First-principles data

Tl2Ag2ThTe4 [C2/m] by r2SCAN with spin-orbit coupling → r²SCAN band gap including spin–orbit coupling 0.96 eV
LuAlTeO6 [P312] by DFT-HSE06 → calculated min. direct gap 5.55 eV
WMoTe2 [P-6] by r2SCAN+rVV10 → density 8.17 g/cm³, formation energy with respect to competing phases 94 meV per atom, cohesive energy Ec 4.99 eV per atom, total density of states (TDOS) at EF 0.54 per eV per atom
RbK4Bi2 [R-3m] by r2SCAN+rVV10 → net magnetic moment μ 0.0 μB per atom
ZrTaCAs [P-3m1] by DFT-r2SCAN → net magnetic moment μ 0.0 μB per atom
ZnGa2Te4 [P-42m] by DFT-r2SCAN → atomic volume 31 Å3/atom
alpha-BiB3O6 [C2] by DFT-r2SCAN → ε_elec from r2SCAN 3.18; vs expt.: electronic permittivity 3.3 (monoclinic, single crystal, along c, 300 K, polarized IR reflectivity)
SrZrAs2O8 [I-4], temperature: 300 by Boltzmann equation in PET-MAD (on a structure that the potential relaxed and DFT didn't) → MFP below which phonons contribute 50% of κ_lat at 300 K (ML potential, BTE) 17.9 nm